Calculated properties

| Compound | Space group | Theory | Bulk modulus [GPa] | measured |
|---|---|---|---|---|
| Rh-Co-Ni compound Rh$_{4}$CoNi$_{4}$ | I4/mmm | PET-OMat-S (machine-learned potential) | 197 | - |
| LiRuO$_{3}$ (lithium ruthenium oxide) | R$\bar{3}$c | MACE-MPA-0 (machine-learned potential) | 157 | - |
| Mn-Cr-Pt compound Mn$_{3}$CrPt$_{12}$ | Im$\bar{3}$m | r²SCAN | 229 | - |
| W-Ga-Al compound W$_{2}$Ga$_{2}$Al$_{7}$ | C2/m | PBEsol | 120 | - |
| Ca-In compound Ca$_{9}$In$_{4}$ | I4/m | PBEsol | 29 | - |
| NbRuAl2 | P4/mmm | PBEsol | 178 | - |
| RbSc$_{5}$Te$_{4}$Se$_{4}$ | Cm | PET-OMat-S (machine-learned potential) | 33 | - |
| Cd$_{2}$Zn$_{3}$S$_{2}$Se$_{3}$ | R3m | PET-OMAD-S (machine-learned potential) | 61 | - |
| Y$_{4}$SnSiS$_{2}$ | I$\bar{4}$m2 | PET-OMAD-S (machine-learned potential) | 75 | - |
| Pd-Cu-In-Sn compound Pd$_{4}$Cu$_{3}$InSn | Cm | r²SCAN | 153 | - |
| LiGaPb$_{2}$O$_{6}$ (lithium gallium lead oxide) | P$\bar{3}$1m | MACE-MPA-0 (machine-learned potential) | 130 | - |
| HfTiO4 | I41md | vdW-DF-cx | 223 | HfTiO4 (columbite-type (alpha-PbO2), disordered cations, Pbcn): bulk modulus = 147 GPa (ceramic, 300 K, high-pressure x-ray diffraction) |
| Ru-Co-Ni compound Ru$_{5}$Co$_{4}$Ni | P4/m | MACE-MPA-0 (machine-learned potential) | 262 | - |
| Ta-Mn-Ru compound Ta$_{2}$MnRu | P4/mmm | MACE-MPA-0 (machine-learned potential) | 241 | - |
| BaSrZrTiO$_{6}$ | F$\bar{4}$3m | SevenNet-0+D3(BJ) (machine-learned potential) | 165 | - |
| Fe2Pd3Ni | C2/m | PBEsol | 197 | - |
| Zr$_{4}$NbC$_{2}$N$_{3}$ | R3m | PET-OMAD-S (machine-learned potential) | 240 | - |
| Ta5Mo4Co | P4/mmm | MACE-MPA-0 (machine-learned potential) | 248 | - |
| RaMg2S3 | Immm | PET-MAD-S 1.6 (machine-learned potential) | 57 | - |
| Mg-Ni-In compound MgNi$_{2}$In | P6$_{3}$/mmc | PBEsol | 115 | - |
| Rb$_{2}$Pt$_{4}$Se$_{3}$S$_{3}$ | P1 | PET-OMat-S+D3(BJ) (machine-learned potential) | 33 | - |
| Al$_{3}$GaP$_{3}$Sb | Amm2 | SevenNet-0 (machine-learned potential) | 78 | - |
| V2WSi5Ge | C2 | MACE-MPA-0 (machine-learned potential) | 230 | - |
| Mg2HgZnS4 | R3m | PBEsol | 62 | - |